Simulation summary

WMn in Cmmm, no. 65 | DFT-PBE | volume: 13.9 Å³ per atom
rock-salt SrSe in Fm-3m, at 4 GPa | DFT-r2SCAN | volume: 28.7 Å³ per atom [expt.: SrSe (Fm-3m) at ambient pressure: volume 30.23 Å³/atom (diffraction)]
TiAlSb2 in P-4m2, no. 115 | WC | volume: 29.8 Å³ per atom
ZrSiC2 in P63mc | MACE-MPA-0 (machine-learned potential) | volume: 13.3 Å³ per atom
K4ZnP2 in R-3m, no. 166 | SCAN | volume: 33.8 Å³ per atom [expt.: volume 34.53 Å³/atom (diffraction)]
CaCo2O4 in Cmcm, -1.5% biaxial strain in the (001) plane | MACE-MPA-0 (machine-learned potential) | volume: 10.4 Å³ per atom
AlVSe4 in I-4, no. 82, +2.4% biaxial strain in the (001) plane | PET-OMAD-S+D3(BJ) (machine-learned potential) | volume: 23.9 Å³ per atom
Ni3Cd3Te4 in Pm, no. 6 | PET-OMat-S (machine-learned potential) | volume: 23.9 Å³ per atom
ordered WTaS0.5Se3.5 in P3m1, no. 156 | PBE+D3(BJ) | volume: 20.3 Å³ per atom
In5GaSbBi5 in Pmm2, no. 25 | PBE+D3(BJ) | volume: 28.5 Å³ per atom
ScAlO3 in Cm, no. 8 | DFT-PBE | volume: 11.5 Å³ per atom [expt.: ScAlO3 (Pnma): volume 9.30 Å³/atom (diffraction)]
CsCl-type RuAl, -2.4% uniaxial strain along [001] | SevenNet-l3i5 (machine-learned potential) | volume: 13.5 Å³ per atom [expt.: unstrained RuAl (Pm-3m): volume 13.39 Å³/atom (diffraction)]
Pt2NiAg2Cu7 in Pmmm, -1.2% biaxial strain in the (001) plane | DFT-PBE | volume: 13.4 Å³ per atom
willemite-II Si3N4, +2% biaxial strain in the (001) plane | PET-OMat-S+D3(BJ) (machine-learned potential) | volume: 9.8 Å³ per atom [expt.: unstrained Si3N4 (P63/m): volume 10.40 Å³/atom (295 K, diffraction)]
GaBAsSb in R3m, no. 160 | r²SCAN+rVV10 | volume: 19.7 Å³ per atom
YAH (YAlO3), at 4 GPa | MACE-MPA-0 (machine-learned potential) | volume: 11.8 Å³ per atom [expt.: YAlO3 (P63/mmc) at ambient pressure: volume 12.34 Å³/atom (diffraction)]
MgZnO2 in P3m1, +0.5% biaxial strain in the (0001) plane | DFT-PBEsol | volume: 11.9 Å³ per atom
ZnCdTa2O7 in Imma | DFT-r2SCAN | volume: 12.4 Å³ per atom
TiRuNi2Si8 in P2/m, no. 10, at 6 GPa | DFT-PBEsol | volume: 13.6 Å³ per atom
HfSnSi2O8 in I-4m2, no. 119, -2.4% biaxial strain in the (001) plane | DFT-PBE | volume: 10.7 Å³ per atom
SnGe6Pb in Pm, no. 6, +1% biaxial strain in the (100) plane | MACE-MPA-0 (machine-learned potential) | volume: 27.2 Å³ per atom
Pb3VMnO8 in R3m, no. 160 | DFT-PBEsol | volume: 14.1 Å³ per atom
ordered W0.25Mo0.75N in P3m1, no. 156, P3m1 order with 6% unlike pairs | DFT-r2SCAN | volume: 10.0 Å³ per atom
Hf2Zr2AuCu in C2/m, no. 12 | PET-OMat-S (machine-learned potential) | volume: 20.1 Å³ per atom
ordered W0.5Mo1.5N in Imm2, no. 44, +1.6% biaxial strain in the (100) plane | DFT-PBE | volume: 12.6 Å³ per atom
Ga2HfZrP4F2 in Imm2, at 4 GPa | PET-OMAD-S+D3(BJ) (machine-learned potential) | volume: 17.5 Å³ per atom
Rh3PtNi2Al6 in P4mm, no. 99, -0.75% biaxial strain in the (001) plane | r²SCAN+rVV10 | volume: 12.8 Å³ per atom
TiO2-B, +0.8% biaxial strain in the (001) plane | PET-OMat-S (machine-learned potential) | volume: 12.3 Å³ per atom [expt.: unstrained TiO2 (P42/mnm): volume 10.39 Å³/atom (diffraction)]
ScGaAl2O6 in R3, no. 146, +3% biaxial strain in the (0001) plane | CHGNet 0.3.0 (machine-learned potential) | volume: 10.2 Å³ per atom
PbGe3S2Se2 in Imm2 | optB88-vdW | volume: 24.7 Å³ per atom
Sn2TiTaO6 in Pmm2, no. 25, -1% biaxial strain in the (001) plane | optB88-vdW | volume: 13.2 Å³ per atom
HfNbP2 in P-6m2, no. 187 | DFT-PBEsol | volume: 16.7 Å³ per atom